Within r2SCAN, HgK₂SiTe₄ in I-42m, No. 121 (+1.5% uniaxial strain parallel to [001]) is found to have a computed minimum direct band gap of 1.173 eV.
C₂H₉N₄O₄As in Cc, No. 9 (P = 1.5 GPa) was studied in DD-r2SCANH, where its computed bandgap energy equals 8.42 eV.
Within SOGGA, Ba4AsBr5 in Immm is found to have a ΔE_f of -2.04 eV/atom.
Within MACE-MPA-0 (machine-learned potential), Lu₃N₅O₂Ta₂ in I4/mmm, No. 139 is found to have a wavenumber of the lowest-lying optical phonon at the Brillouin zone centre (negative if imaginary) of -172.8 cm^-1.
AgLaOSe in P4/nmm, No. 129 was studied in SevenNet-l3i5 (machine-learned potential), where its wavenumber of the lowest-lying optical phonon at the Brillouin zone centre (negative if imaginary) equals 37.08 cm^-1.
chalcopyrite AlCuSe₂ (biaxially strained by +3% in the (100) plane, cell otherwise fixed) was studied in MACE-MPA-0 (machine-learned potential), where its strain energy equals 16.13 meV per atom and its ⟨σ_∥⟩ (tension positive) equals 3.612 GPa.
Within r2SCAN, AsIn₅Sb₂SnTe in P1, No. 1 is found to have an average volume per atom of 34.3 Å³ per atom.
Within PBEsol, Cr3Au in Pm-3n is found to have a wavenumber of the lowest-lying optical phonon at the Brillouin zone centre (negative if imaginary) of 68.21 cm^-1.
Within RS-DDH, double perovskite Ca₃O₆W (P = 4.5 GPa) is found to have a computed bandgap energy of 5.36 eV. Measurements on Ca3O6W (P21/c) at ambient pressure find a band gap of 3.6 eV (powder, diffuse reflectance).
TiNb3S4Se4 in P3m1 (at 3 GPa) was studied in r2SCAN+D3(BJ), where its average volume per atom equals 19.7 Å³ per atom.
HfSn₂PtS₈ (hafnium tin platinum sulfide) in P2/m, No. 10 (lattice parameters set to HfSn₂PtSe₈ values) was studied in r2SCAN+D3(BJ), where its computed minimum direct band gap equals 1.099 eV.
Within HSE06+D3, C8H10 in P21/c (at 3 GPa) is found to have a first-shell H bond distance (max.) of 1.091 Å and a volume change of -16.23 %.
NiGe₂ (nickel germanide) in I4/mmm, No. 139 was studied in PBEsol, where its average volume per atom equals 14.6 Å³ per atom.
fcc Rn (starting from cubic close packing) was studied in r2SCAN+D3(BJ), where its compression modulus equals 3 GPa.
Sc₂CrAuC (scandium chromium gold carbide) in Cmmm, No. 65 (parallel spin configuration) was studied in PBEsol, where its density of electronic states g(E) within roughly 0.4 eV on either side of the Fermi level equals 0.679 states/eV per atom, its spin polarization near the Fermi level equals -11.08 % and its maximum site-projected spin moment equals 1.364 μ_B.
Within GLLB-SC, BaHfO₈Sb₂ in C2/m, No. 12 (-0.75% (001) biaxial strain) is found to have a computed minimum direct band gap of 5.533 eV.